Simulation summary

PBEsol gives cubic perovskite lanthanum aluminum oxide ((001) in-plane biaxial strain of -2.25%) a ρ_calc of 6.814 g/cm3, an avg. NN distance rNN of 2.011 Å, a distance from oxygen to the closest atom in its first coordination shell of 1.843 Å, a longest center-to-vertex distance in the O coordination polyhedron of 1.918 Å and an ε⊥ (normal to the (001) plane) of 1.715 %. Experimentally, unstrained LaAlO3 (perovskite, R-3c) has a density of 6.532 g/cm³ (from unit-cell volume).

rev-vdW-DF2 predicts that Cd4SSe3 (space group P4/mmm, No. 123) has a formation energy per atom of -0.51 eV atom⁻¹.

PBEsol gives TiGe (space group F-43m, No. 216) a calculated Eg (direct) of 0.196 eV.

LDA gives AgTaO3 (space group R-3c) an electron band mass of 0.45 mₑ.

PBE gives Nb4TaTiN6 (space group P3m1, No. 156) (+4.5% shear deformation between [0001] and [1-100]) an avg. NN distance rNN of 2.174 Å, a distance from nitrogen to the closest atom in its first coordination shell of 2.109 Å and a longest center-to-vertex distance in the N coordination polyhedron of 2.313 Å.

r2SCAN predicts that Ti3CaBa2O9 (space group Cmmm, No. 65) has a calculated Eg (direct) of 2.371 eV.

PET-OMat-S (machine-learned potential) predicts that Pd2Co3Fe5 (space group P4/mmm, No. 123) has a Voigt–Reuss–Hill shear modulus of 65.58 GPa, a VRH Young's modulus of 174.5 GPa, an elastic constant C11 of 231.5 GPa, an elastic constant C12 of 120.4 GPa, an elastic constant C13 of 153.2 GPa and an elastic constant C33 of 236.0 GPa.

PW91 predicts that a two-dimensional (2D) nanosheet of Mo3Se5S (remark: doubtful) has a conduction band minimum below the vacuum level of 4.09 eV.

r2SCAN gives fluorite-type CoSi2 (space group Fm-3m) (-2.25% biaxial strain in the (110) plane) an electronic DOS in a window of about ±0.2 eV centered on the Fermi energy of 0.318 states/eV per atom, an average vF of 7.791 10⁵ m/s, a strain-induced change in total energy of 14.76 meV atom⁻¹ and a mean biaxial stress (tension positive) of -8.798 GPa.

PBEsol gives AlInPAs (space group R3m, No. 160) ((0001) in-plane biaxial strain of +3%) a lattice parameter a of 4.195 Å, a lattice parameter c of 19.75 Å, a ρ_calc of 4.099 g/cm3, an avg. NN distance rNN of 2.488 Å, a distance from aluminum to the closest atom in its first coordination shell of 2.446 Å and a longest center-to-vertex distance in the Al coordination polyhedron of 2.503 Å.

BLYP+D3(BJ) predicts that theta-Al2O3 (space group C2/m) has an electron band mass of 0.41 mₑ.

optB86b-vdW gives AlCuCoTa (space group Pmm2, No. 25) a calculated E_gap of 0.00 eV.

PBE+D3(BJ) predicts that NbWS2Se2 (space group P3m1) has a bulk modulus B0 of 58 GPa.

PBE0@PBE gives a sheet of GeSb2S4 a calculated E_gap of 1.10 eV.

PET-OMat-S (machine-learned potential) predicts that cubic cadmium(II) sulfide (space group F-43m, No. 216) (uniaxial strain ∥ [111]: +0.75%) has a volume of 26.2 Å³/atom. Experiment gives unstrained CdS (F-43m) a volume of 24.81 Å³/atom (diffraction).

LAK gives Sn2ZrHfS4Se4 (space group P3m1, No. 156) (remark: doubtful: it includes the strain energy of another functional's geometry) a formation energy per atom of -1.06 eV atom⁻¹.